Formula & Space group & Functional & Remark & net spin moment [μ_B/atom] & experiment \\
\hline
trigonal Lu₃SbSe₂ & P-3m1 & r2SCAN+rVV10 & - & 0.00 & - \\
hexagonal Y₇Pt₃ & P6₃mc & r2SCAN meta-GGA & - & 0.25 & - \\
LiBS2 & I-42d & r2SCAN meta-GGA & - & 0.00 & - \\
trigonal MoNiP₈ & P-31c & r2SCAN meta-GGA & - & 0.00 & - \\
monoclinic Zn₈AlO₅(BO₃)₂(OH)₃ & C2 & r2SCANh & - & 0.00 & - \\
orthorhombic LaTh₂As₃ & Immm & r2SCAN+rVV10 & - & 0.00 & - \\
triclinic Pr₃Re₂O₉ & P-1 & HSE06 hybrid DFT & 4f moments left out & 0.00 & - \\
tetragonal Hg₃BeS₄ & I-42m & DFT (PBEsol) & - & 0.00 & - \\
trigonal K₇TlCa₈Bi₈Cl₄₈ & P-3 & HSEsol & - & 0.00 & - \\
monoclinic ordered Sr₀.₅Ca₀.₅N & C2/m & r2SCAN meta-GGA & - & 0.00 & - \\
h-boron nitride & P6₃/mmc & r2SCAN+D4 & - & 0.00 & - \\
orthorhombic BaNiO₂ & Cmcm & r2SCAN+U & - & 0.00 & - \\
orthorhombic HfTa₂C₃ & Immm & r2SCAN+rVV10 & - & 0.00 & - \\
tetragonal FeCuSb & P4/nmm & r2SCAN meta-GGA & - & 0.87 & saturation moment per atom = 0.5667 μB (polycrystal, 2 K, SQUID magnetometry) \\
monoclinic TlSmW₂O₈ & C2/c & r2SCAN meta-GGA & 4f moments left out & 0.00 & - \\
Ag4SnTe5 & I4/m & r2SCAN+rVV10 & - & 0.00 & - \\
rhombohedral Cu₂Cd₃P₁₀ & R3m & r2SCAN meta-GGA & - & 0.00 & - \\
orthorhombic Hf₃GaC & Cmcm & r2SCAN meta-GGA & - & 0.00 & - \\
triclinic Hg₈Cd₇IrTe₈Se₈ & P1 & r2SCAN+rVV10 & - & 0.00 & - \\
Mg7Zn16GeS24 & Pm & r2SCANh & - & 0.00 & - \\
SrCu2O3 & Cmmm & r2SCAN meta-GGA & - & 0.00 & - \\
orthorhombic Ce₂Ni₃Ga₅ & Ibam & r2SCAN meta-GGA & - & 0.00 & - \\
tetragonal Mn₃FeAl₄ & I4/mmm & r2SCAN meta-GGA & - & 0.00 & - \\
hexagonal Zr₆PtSb₂ & P-62m & r2SCAN meta-GGA & - & 0.00 & - \\
orthorhombic thorium tritelluride (ThTe₃) & Cmcm & r2SCAN+rVV10 & - & 0.00 & - \\
trigonal HfSeS & P3m1 & HSE06+D3 & - & 0.00 & - \\
MgB2C2 & I4/mcm & r2SCAN meta-GGA & - & 0.00 & - \\
wurtz-stannite AgCd₂GaS₄ & - & r2SCAN+rVV10 & - & 0.00 & - \\
hexagonal Ta₂InC & P6₃/mmc & r2SCAN meta-GGA & - & 0.00 & - \\
Nd2Fe4Rh13 & R3m & r2SCAN meta-GGA & 4f moments left out & 0.00 & - \\
Ag2SnSe2S & Cmc21 & r2SCANh & - & 0.00 & - \\
monoclinic Th₂C₂Se & C2/c & r2SCAN meta-GGA & - & 0.00 & - \\